DFT results

Within DFT (PBE), the (11-20) surface of δ-WN (space group P-6m2) (4.3 Å film) (remark: doubtful: it includes the strain energy of another functional's geometry) is found to have an E_surf of 1.9 J m⁻².
The (100) face of rutile VO₂ (space group P4₂/mnm) (9.1 Å slab) was studied in DFT (PBEsol), where its density of states within about 0.2 eV of the Fermi energy equals 0.421 states/eV per atom, its spin polarisation of the electronic states near the Fermi level equals 87.98 % and its largest local magnetic moment (spin contribution) equals 0.968 μB.
Fe3Co2Pd (space group Cmmm) was studied in EAM (force field) (remark: doubtful: it relaxed to a cell whose proportions differ from the given one's by over 8%), where its lowest zone-center optical phonon frequency (negative if imaginary) equals 69.71 cm^-1.
Within DFT (PBEsol), the (110) face of CsTlClI (space group P4mm) (3.5 Å slab) (remark: doubtful: it includes the strain energy of another functional's geometry) is found to have an E_surf of 0.1 J m⁻².
The (0001) surface of β-Si3N4 (space group P63/m) (7.3 Å film) was studied in DFT (PBE), where its ionization energy equals 5.8 eV.
Within PBE+D3(BJ), HfZrV₂S₈ (space group C2/m) is found to have a formation enthalpy of -1.2 eV per atom.
The (112̄0) face of CdHgZnS₃ (space group P3m1) (6.0 Å slab) was studied in HSE06@PBE, where its calculated VBM–CBM gap equals 2.6 eV.
MgGdGa (space group P6̄2m) was studied in DFT (PBEsol), where its unit-cell parameter a equals 7.249 Å, its lattice parameter c equals 4.419 Å, its calculated density equals 6.224 g cm⁻³, its average nearest-neighbor distance ⟨dNN⟩ equals 2.896 Å and its minimum atomic pair distance r_min equals 2.797 Å.
Within DFT (PBEsol), Ir replacing Fe in loellingite FeAs₂ (sublattice concentration 1/8) is found to have a calculated gap between the highest occupied and lowest unoccupied levels of 0.000 eV.
Within DFT (LDA), MgCdCl4 (space group C2/m) is found to have an average volume per atom of 22 Å³ per atom.
PtPdGeSi (space group Pmc2₁) was studied in DFT (PBEsol), where its formation enthalpy equals -0.6 eV per atom.
Within MACE-MPA-0+D3(BJ) (machine-learned potential), a neutral Fe vacancy in FeTeSe (space group Pmn2₁) (supercell size: 24 atoms, reference: pure elements) is found to have a formation energy E_f of 1.2 eV.
The (001) face of HfO₂ (space group Pbca) (10.2 Å slab) was studied in HSE06@PBE, where its ionization energy equals 8.4 eV.
GaAl₃Sb₂As₂ (space group Amm2) was studied in revPBE (remark: doubtful), where its electron effective mass m* equals 0.08 mₑ.
The (101̄0) face of alpha-GaF₃ (5.7 Å slab) was studied in DFT (PBE), where its electron affinity χ equals 6.0 eV.
Within DFT (PBEsol), Nb replacing W in WMoO₆ (space group Pc) (sublattice concentration 1/4) (remark: doubtful: the cells may differ in a second way, such as a distortion that only some of them made, so their differences needn't come from the stated change) is found to have a unit-cell parameter a of 5.453 Å, a b-axis lattice constant of 5.472 Å, a lattice parameter c of 7.541 Å, an average distance from the dopant site to its 6 nearest neighbors of 1.988 Å and an atomic volume change ΔΩ/Ω0 of 4.423 %.
Mg₂CaCl₆ (space group C2/m) was studied in r2SCAN+D3(BJ), where its formation enthalpy equals -2.4 eV per atom.
Ga replacing Si (site 2 of 2) in HfSiC₂ (space group P3m1) (sublattice concentration 1/8) was studied in revPBE (remark: doubtful: the moment doesn't fit the electron count, so bands are partly filled on this k-mesh), where its cell spin magnetic moment equals 0.866 μB and its largest local magnetic moment (spin contribution) equals 0.096 μB.
Cd₂Hg₃Te₅ (space group R3m) was studied in DFT (PBEsol), where its unit-cell parameter a equals 4.607 Å and its lattice parameter c equals 56.24 Å.
Within PW91, ScIn2Al3N6 (space group Cm) is found to have an electron effective mass m* of 0.24 mₑ.
Within DFT (r2SCAN), Ti (space group Fm-3m) is found to have a density of states within about 0.2 eV of the Fermi energy of 1.485 states/eV per atom and a mean magnitude of the group velocity on the Fermi surface of 3.726 10⁵ m/s.
Within rigid-ion Morse (force field), Mg₂Sn₂SiGeO₁₀ (space group Cm) is found to have an average volume per atom of 12 Å³ per atom.
A neutral In antisite on the Al site in Sc₂In₂AlN₅ (space group R3m) (supercell size: 40 atoms, reference: pure elements) was studied in PET-OMat-S+D3(BJ) (machine-learned potential), where its formation energy E_f equals 2.9 eV.
A neutral Pb vacancy in Pt5InPb (space group P4/mmm) (28-atom cell) was studied in DFT (PBE), where its average outward relaxation of the first-neighbor shell around the defect equals -0.046 Å and its largest atomic shift in the host crystal equals 0.057 Å.
Sn₂Pb₆Se₅S₃ (space group Pm) was studied in DFT (PBEsol), where its average volume per atom equals 27 Å³ per atom.
Within PBE+D3(BJ), the (100) face of GaAlO₃ (space group Pmn2₁) (7.7 Å slab) (remark: doubtful: the cells may differ in a second way, such as a distortion that only some of them made, so their differences needn't come from the stated change) is found to have a calculated minimum direct band gap of 2.583 eV. In the lab, GaAlO3 (alloy, R-3c) shows a band gap of 6.45 eV (film, XPS energy-loss onset).
HfWC₂ (space group P6̄m2) was studied in optB86b-vdW, where its density of states within about 0.4 eV of the Fermi energy equals 0.562 states/eV per atom.
The (110) face of AgInTe₂ (space group I4̄2d) (9.1 Å slab) was studied in HSE06@PBE, where its ionization energy equals 5.7 eV.
Within B3LYP, Cd₂ZnSeTe₂ (space group P3m1) is found to have a calculated largest spacing between adjacent energy levels near the Fermi level of 1.595 eV and a calculated gap between the highest occupied and lowest unoccupied levels of 1.595 eV.
FeRu (space group P4/mmm) was studied in DFT (PBEsol), where its density of states within about 0.4 eV of the Fermi energy equals 1.374 states/eV per atom, its G_Hill equals 183.8 GPa, its Hill Young's modulus EH equals 464.5 GPa, its Hill-averaged Poisson ratio equals 0.263, its longitudinal sound velocity vl (polycrystalline) equals 7.171 km/s and its vt (polycrystal) equals 4.064 km/s.
The (001) face of CaCl2-type CaBr₂ (4.3 Å slab) was studied in DFT (PBEsol), where its E_surf equals 0.2 J m⁻².
Within DFT (PBE), the (112̄0) face of SnGe₄SeTe₄ (space group R3m) (4.2 Å slab) is found to have a calculated minimum direct band gap of 0.653 eV.